First-principles data

We ran HSE06 on honeycomb layered Na3SbCo2O6 and found that its maximum atom-resolved spin moment is 2.684 μB. As measured, it has an ordered moment of 1.79 μB (for Co, 1.5 K, neutron powder diffraction).
When Ba2CrNbO6 (#225) is calculated with rSCAN (remark: not the ground state), the maximum atom-resolved spin moment is 2.778 μB.
We ran HSE06 on a (0 1 0)-oriented KMnF4 surface (#14) (film 7.7 angstroms in thickness) and found that its maximum atom-resolved spin moment is 3.419 μB.
We ran LDA on a (10-11)-oriented ilmenite-type NaMnCl3 surface (film 10.8 angstroms in thickness) and found that its maximum atom-resolved spin moment is 4.594 μB.